First-principles data

Crystal & Space group & Case & Method & Remark & Result & experiment \\
\hline
cubic perovskite BaRuO3 & Pm-3m & - & HSE06 & doubtful; without LO-TO splitting & highest Γ-point phonon frequency 475 cm^-1 & BaRuO3 (9-layer polytype, R-3m): highest zone-centre phonon 625 cm⁻¹ (single crystal, 300 K, Raman scattering) \\
Hf$_{4}$CF$_{3}$ & #221 & constrained to the Hf$_{4}$CN$_{3}$ lattice & HSE06 & - & computed E$_{g}$ 0.00 eV & - \\